DFT results

NiCu6Ge [P-6m2] by SevenNet-l3i5 (machine-learned potential) → cell volume per atom 12.0 Å³/atom
33R-silicon carbide, -1.2% biaxial strain in the (10-10) plane by PET-OMAD-S (machine-learned potential) → cell volume per atom 10.1 Å³/atom [measured: unstrained SiC (P3m1): volume 10.34 Å³/atom (diffraction)]
orthorhombic GaB3N4 [Imm2, #44] by r2SCAN+D3(BJ) → cell volume per atom 10.4 Å³/atom
monoclinic CaO4 [C2/c, #15] by PBEsol → cell volume per atom 10.8 Å³/atom